sillimanite (Al2SiO5) [Pnma, orthorhombic] was studied in MACE-MPA-0 (machine-learned potential), where its atomic volume equals 11 Å³ per atom. In experiments on Al2SiO5 (Pnma), the volume is 10.37 Å³/atom (diffraction).
Within SevenNet-0 (machine-learned potential), ordered LiTa0.5Nb0.5O3 [C2, monoclinic] (biaxial ε_∥ = +1%, (100) plane) is found to have an atomic volume of 13 Å³ per atom.
Within r²SCAN, ordered W0.75Mo0.25 [R-3m, rhombohedral] is found to have an atomic volume of 16 Å³ per atom.
Within r²SCAN, TiN is found to have an atomic volume of 10 Å³ per atom. In the lab, TiN (Fm-3m) shows a volume of 9.51 Å³/atom (diffraction).